Calculated properties

Crystal, Space group, Method, Remark, E_f [eV atom⁻¹], experiment
Sc2InAlN4, P4mm, r2SCAN, -, -1.33, -
Ga2Al2N3Sb, Cmm2, r2SCAN, -, -0.34, -
HfPd₅Al, P4/mmm, rSCAN, doubtful: it includes the strain energy of another functional's geometry, -0.83, -
MnFe2Co, R-3m, rev-vdW-DF2, doubtful: it includes the strain energy of another functional's geometry, 0.24, -
MgCd₂HgS₂Se₂, Pm, PET-OMAD-S (machine-learned potential), -, -0.67, -
TaRuAs, F-43m, r2SCAN, -, -0.52, -
Sc₂AsSe, Pmmn, OFR2, doubtful: it includes the strain energy of another functional's geometry, -1.67, -
Nb₄Ag₃, P6/mmm, AM05, doubtful: it includes the strain energy of another functional's geometry, 0.29, -
MnPt₇, Fm-3m, r2SCAN, not the ground state, -0.27, -
HfTiOS, R3m, PBEsol, -, -1.91, -
TiCr₂CN₂, P3m1, BEEF-vdW, -, -0.49, -
LaPtP, I4₁md, r²SCAN+SOC, -, -1.54, -
RbAlPH, P6₃mc, mBEEF, -, -0.61, -
CsMgZnBO3Br2, R3, PBEsol, -, -2.07, -
TaWMoSi6, Fmm2, r2SCAN, -, -0.37, -
HfGeN₂O, I4mm, LAK, doubtful: it includes the strain energy of another functional's geometry, -1.38, -
MgGa2Te4, P-42m, LAK, doubtful: it includes the strain energy of another functional's geometry, -0.56, -
MgZn₃CdTe₅, P1, r2SCAN, -, -0.65, -
Ga₄NP₂As, P-4m2, r2SCAN, -, -0.36, -
Sc₂H₂IBr₃, P3m1, PET-MAD-S 1.6+D3(BJ) (machine-learned potential), -, -1.61, -
Ti₃WC₂As₂, P3m1, PBEsol+SOC, doubtful: it includes the strain energy of another functional's geometry, -0.79, -
InGa₅P₃Sb₃, P3m1, WC, doubtful: it includes the strain energy of another functional's geometry, -0.13, -
Li2BiIO6, Fm-3m, r²SCAN+D4, doubtful: it includes the strain energy of another functional's geometry, -1.08, -
CdWN₂, P6₃mc, PET-OMat-S (machine-learned potential), -, -0.11, -
Ni₂CuAl, P4/mmm, LDA, -, -0.44, "Ni2CuAl (alloy, Pm-3m): formation enthalpy -155.6 kJ/mol (high-temperature direct reaction calorimetry)"
Ag₅In, R32, LDA, doubtful: it includes the strain energy of another functional's geometry, -0.03, -
InCu₄Sn, F-43m, WC, doubtful: it includes the strain energy of another functional's geometry, -0.01, -
Sr4AsP, Cmcm, r2SCAN, -, -1.00, -
beta-Cr2N, P-31m, RPA@r²SCAN, -, -0.39, formation enthalpy -25.2 kcal/mol (hexagonal)
Ta₂Ti₃C₂N₃, P3m1, HSE06, doubtful: it includes the strain energy of another functional's geometry, -0.96, -
Hf₄ZnSnO₂, P-6m2, HSE06, doubtful: it includes the strain energy of another functional's geometry, -1.14, -
Mg₂Sc₆CO, Fm-3m, SevenNet-0 (machine-learned potential), -, -0.92, -